Computed values

Calculations on CsCl-type TiRu (at 3 GPa) with DFT-LDA (remark: without LO-TO splitting) yield a highest zone-center phonon of 240 cm-1.
With DFT (PBEsol), we obtain for Nb1 W1 (#221) (at 16 GPa) (remark: without LO-TO splitting) a highest zone-center phonon of 261 cm-1.
Calculations on chalcopyrite magnesium silicon nitride (#122) (+3% uniaxial deformation along [110]) with PET-OMAD-S+D3(BJ) (machine-learned potential) (remark: without LO-TO splitting) yield a highest zone-center phonon of 869 cm-1. Measurements on unstrained MgSiN2 (wurtzite-derived orthorhombic, Pna21) find a highest zone-centre phonon of 1026 cm⁻¹ (powder, Raman).
Calculations on Ge1 Sn1 (#186) (-2.4% uniaxial deformation along [0001]) with DFT-LDA (remark: without LO-TO splitting) yield a highest zone-center phonon of 244 cm-1.
With SevenNet-l3i5 (machine-learned potential), we obtain for Bi1 Nb1 O6 Sr2 (#123) (remark: without LO-TO splitting) a highest zone-center phonon of 677 cm-1.
Calculations on Al4 As4 Ga1 P1 (#160) with DFT (r2SCAN) (remark: without LO-TO splitting) yield a highest zone-center phonon of 441 cm-1.
With DFT (PBEsol), we obtain for Ca2 O6 Sn1 Zr1 (#225) (at 10 GPa) (remark: without LO-TO splitting) a highest zone-center phonon of 942 cm-1.
With DFT (r2SCAN), we obtain for ThTi2O6 (C2/m) (+2% uniaxial strain along [001]) (remark: without LO-TO splitting) a highest zone-center phonon of 744 cm-1. Measurements on unstrained ThTi2O6 (brannerite (monoclinic), C2/m) find a highest zone-centre phonon of 765 cm⁻¹ (ceramic, Raman spectroscopy).